Computed values

Crystal, Space group, System, Method, Remark, Result, lab value
Ta7ZrC8, I4/mmm, (001) plane strained biaxially by +1.2%, MACE-MPA-0 (machine-learned potential), -, V/N 11.6 A^3/atom, -
GaAl5P6, P31m, -, PBE, -, heat of formation -0.60 eV per atom, -
TaSSe, P-6m2, -, optB88-vdW, -, calculated electronic band gap 0.00 eV, "TaSSe (phase not stated): band gap = 0 eV (a metal, no gap)"
ZnCd3S4, P3m1, (0001) plane strained biaxially by +2.4%, LDA, -, CBM effective mass 0.12 mₑ, -
In4YN5, I4/m, (001) plane strained biaxially by -1.5%, GFN1-xTB (tight binding), -, V/N 7.4 A^3/atom, -
YRbOS, Pmm2, -, MACE-MPA-0 (machine-learned potential), -, V/N 28.4 A^3/atom, -
AlTlO2, Fd-3m, lattice fixed to that of CsAlO2, PBEsol, -, calculated electronic band gap 2.10 eV, -
AlIn2ScO6, P-6m2, -, PBEsol, -, CBM effective mass 0.27 mₑ, -
pseudocubic cadmium indium selenide, -, applied [110]–[001] shear of +6.75%, PBEsol, doubtful, average electronic part of the relative permittivity 8.376; orientationally averaged refractive index in the long-wavelength limit 2.894, -
WSTe, R3m, -, PBE+D3(BJ), -, V/N 20.6 A^3/atom, -
1T-HfSe2, P-3m1, -, PBE+D3(BJ), -, heat of formation -1.34 eV per atom, -
In4PN3, P-43m, -, PET-OMat-S (machine-learned potential), -, V/N 18.4 A^3/atom, -
MoWS3Se, P3m1, -, vdW-DF, -, heat of formation -0.85 eV per atom, -
Sc2InAlN4, R-3m, -1% uniaxial strain along [0001], PET-OMat-S (machine-learned potential), -, "strain energy per atom 1.239 meV atom⁻¹; uniaxial stress (+ tensile, − compressive) -3.606 GPa", -
Pt2PdNiSi4, Pm, +1.2% biaxial strain in the (100) plane, PBEsol, -, density of states N(E) averaged over approximately EF ± 0.2 eV 0.314 states/eV per atom, -
zirconium(IV) sulfide, -, "nanosheet, biaxial in-plane strain ε = +1%", GFN1-xTB (tight binding), -, calculated direct band gap 1.134 eV, -
BiAuNF, P3m1, -, rev-vdW-DF2, -, calculated direct band gap 0.821 eV, -
InB7N8, Cmm2, at 2 GPa, r2SCAN+rVV10, doubtful, mh* (harmonic average over directions) 0.687 mₑ, -
SnWO5, Pmm2, at 8 GPa, LDA, -, V/N 13.2 A^3/atom, -
ZnGePSb, I212121, -, PBEsol, -, V/N 23.6 A^3/atom, -
germanium monosulfide, -, nanosheet, HSE06@PBE, -, CBM depth below vacuum 3.10 eV, -
perite BiPbO2Cl, -, (100) plane strained biaxially by -3%, PBEsol, -, V/N 18.3 A^3/atom, unstrained BiPbO2Cl (Cmcm): volume = 19.49 Å³/atom (diffraction)
InPS4, I-4, "+2% biaxial strain in the (001) plane, other dimensions held", GLLB-SC, -, calculated electronic band gap 4.09 eV, unstrained InPS4 (I-4): band gap = 3.44 eV
Pb2SSe, R3m, -, HSE06, -, calculated direct band gap 1.642 eV, "PbS0.5Se0.5 (alloy, Fm-3m): band gap = 0.33 eV (300 K)"